Calculations on a neutral Ta vacancy (site 4 of 4) in Ta5NbN6 (Cm) (24-atom cell) with DFT (LDA) (remark: doubtful) yield a density of states within about 0.4 eV of the Fermi level of 0.237 states/eV per atom. With DFT-PBE, we obtain for CsRbTeBr6 (F-43m) a bulk modulus of 8 GPa. Calculations on strontiofluorite (strontium fluoride) with DFT-PBEsol yield a volume of 16 Å³ per atom. When it is measured, the volume is 16.26 Å³/atom (diffraction). With LAK, we obtain for the (10-10) surface of wurtzite InSb (P63mc) (8.1 Å film) an electron affinity of 3.7 eV. Experiment gives InSb (F-43m) an electron affinity of 4.59 eV.